TM predicts that PtFeO2 (R-3m) has a magnetic moment of 0.91 μB/atom.

AM05 gives Pb at the Al position (PbAl) in TiCo2Al2 (I4/mmm) (1-in-10 replacement) (remark: doubtful: it includes the strain energy of another functional's geometry) a ΔE_sub of 2.06 eV.

EV93 gives the (010) ordered InCl0.6I0.4 surface (C2/m) (4.8 Å thick film) a theoretical VBM–CBM gap of 2.82 eV.

DFT (r2SCAN) predicts that Co at the Li position (CoLi) in double perovskite K2LiAlH6 (1-in-4 replacement) has a total magnetic moment per cell of 2 Bohr magnetons and a largest atomic spin magnetic moment of 1.817 Bohr magnetons.

DFT (r2SCAN) predicts that a neutral Se vacancy (VSe) (next to 2 Ge and 1 Sn) in a sheet of Ge6SnSe8 (supercell size: 30 atoms) has an ionization energy of 5.43 eV.

hybrid DFT (HSE06) predicts that Cr substituting for V in YVO4 (I41/amd) (1 in 8) has a theoretical occupied-unoccupied gap of 2.387 eV, a total magnetic moment per cell of 1 Bohr magnetons and a largest atomic spin magnetic moment of 0.860 Bohr magnetons.

r2SCAN+SOC gives SnSi3C (Imm2) an atomic volume of 18.4 Å³/atom.

rMS-RPBEl gives the (010) SrAg2InGa surface (Imm2) (8.9 Å thick film) (remark: doubtful: it includes the strain energy of another functional's geometry) a surface energy of 0.70 J m-2.

DFT (LDA) predicts that Hf3Co2Ga4 (P3) has an average DOS within approximately ±0.4 eV of the Fermi level of 0.522 states/eV per atom.

DFT-PBEsol gives the (110) surface of MgHfPt2Sb2 (I-42d) (6.7 Å film) a surface energy of 1.37 J m-2.

hybrid DFT (HSE06) predicts that Bi substituting for Pt in Sn3PtS3Se5 (P3m1) (1 in 4) has a theoretical occupied-unoccupied gap of 0.000 eV.

DFT-PBEsol predicts that I substituting for Se in Cd5Se2Te3 (Cm) (1 in 6) has a ΔE_sub of 0.80 eV.

DFT (r2SCAN) gives a neutral P vacancy (site 5 of 5) in InGa6P5As2 (R3m) (42-atom cell) (remark: doubtful) a total magnetic moment per cell of 1 Bohr magnetons and a largest atomic spin magnetic moment of 0.108 Bohr magnetons.

PBEsol+DMFT gives a neutral Cu vacancy (site 1 of 3) in CoNiCu3Al5 (P4mm) (40-atom cell) a long-time d-shell moment in the paramagnet (maximum over sites) of 0.327 Bohr magnetons and a maximum equal-time d-shell moment of 1.349 Bohr magnetons.

DFT (LDA) gives Co2Ga3Sn (Fmm2) an average DOS within approximately ±0.4 eV of the Fermi level of 0.638 states/eV per atom.

optPBE-vdW predicts that the (0001) Au surface (R-3m) (21.4 Å thick film) has a surface energy of 0.88 J m-2. In experiments on Au (Fm-3m), the mean surface energy is 1.4 J/m² (solid-vapor).

DFT (r2SCAN) predicts that the (11-20) surface of FePd3 (R-3m) (8.2 Å film) has a theoretical VBM–CBM gap of 0.00 eV. In experiments on bulk FePd3 (Pm-3m), the band gap is 0 eV (a metal, no gap).

MACE-MPA-0 (machine-learned potential) predicts that Ti3VFe4 (P4/mmm) (remark: without LO-TO splitting) has a top zone-centre optical mode of 344 cm-1.

HSEsol predicts that the (101) Co2ZnAl3 surface (P4/mmm) (10.9 Å thick film) (remark: doubtful: it includes the strain energy of another functional's geometry) has a surface energy of 2.00 J m-2.

r2SCAN+rVV10 predicts that a neutral Al-on-Fe antisite (site 2 of 2) in Fe6AlGe (P-6m2) (24-atom cell) has an average DOS within approximately ±0.4 eV of the Fermi level of 0.556 states/eV per atom, a spin polarization around the Fermi energy of -35.34 %, a total magnetic moment per cell of 41.89 Bohr magnetons and a largest atomic spin magnetic moment of 2.645 Bohr magnetons.

MS1 gives the (311) surface of Cr (Im-3m) (5.5 Å film) a work function of 4.05 eV. Experimentally, Cr (bcc, Im-3m) has a work function of 4.6 eV.

DFT-PBEsol predicts that a thin film exposing the (10-10) face of SrAl (~12 Å thick, outermost Al replaced by Ga) has an average DOS within approximately ±0.2 eV of the Fermi level of 0.877 states/eV per atom.

WC gives Ni at the Mg position (NiMg) in ilmenite-type MgGeO3 (1-in-8 replacement) a theoretical maximum gap around the Fermi energy of 1.765 eV and a theoretical occupied-unoccupied gap of 1.765 eV. In experiments on undoped MgGeO3 (Pbca), the optical gap is 5.68 eV (polycrystal, 295 K, diffuse reflectance).

BLYP gives Nb5Se4 (I4/m) (remark: doubtful: it includes the strain energy of another functional's geometry) an enthalpy of formation of -0.51 eV/atom.

DFT (r2SCAN) gives Ba4SO3 (P-43m) a transverse elastic wave velocity in the polycrystal of 0.975 km/s and a Debye temperature (elastic) of 107.2 K.

PET-OMat-S (machine-learned potential) gives Co2PtCu2Al3 (Pmm2) an atomic volume of 12.6 Å³/atom.

BLYP predicts that CdTe has a theoretical VBM–CBM gap of 0.37 eV. Measurements on CdTe (F-43m) find a band gap of 1.56 eV (0 K).

vdW-DF2 predicts that In at the Pd position (InPd) in Ba4PdCuZn2 (P-6m2) (1-in-4 replacement) has an average DOS within approximately ±0.4 eV of the Fermi level of 0.909 states/eV per atom.

HISS gives HPbOI (C2/m) a theoretical minimum direct band gap of 3.433 eV.

DD-PBE0 predicts that FeAlF6 (P-31c) has a theoretical maximum gap around the Fermi energy of 8.407 eV, a theoretical occupied-unoccupied gap of 8.407 eV and a largest atomic spin magnetic moment of 4.379 Bohr magnetons.

BEEF-vdW predicts that the (11-20) surface of RuCo3Cu (R3m) (7.6 Å film) has a magnetic moment of 1.06 μB/atom.

hybrid DFT (HSE06) gives Pt3AuZn2 (P4/mmm) an average DOS within approximately ±0.2 eV of the Fermi level of 0.258 states/eV per atom.